Calculated properties

At the MEAM (force field) level, MoPt2 (Immm) shows a volume per atom of 14.9 Å³ per atom. Measurements on it find a volume of 15.06 Å³/atom (diffraction).
According to PBEsol, Co3Pt2NiSi3 (P3m1) has a volume per atom of 13.0 Å³ per atom.
At the PET-OMat-S (machine-learned potential) level, K2Ni3Se4 (Fddd) shows a volume per atom of 24.0 Å³ per atom.
According to PBEsol, Ta2NbRu3 (P4/mmm) has a volume per atom of 15.6 Å³ per atom.